{"formula": "TiV", "sg": "#129", "case": "(001) facet, 19.3 Å film", "xc": "r2SCAN+D3(BJ)", "calculated energy gap [eV]": 0.00}
{"formula": "hexagonal ScRuSi", "experiment": "ScRuSi (Pnma): band gap = 0 eV (a metal, no gap)", "xc": "HISS+SOC", "calculated energy gap [eV]": 0.00}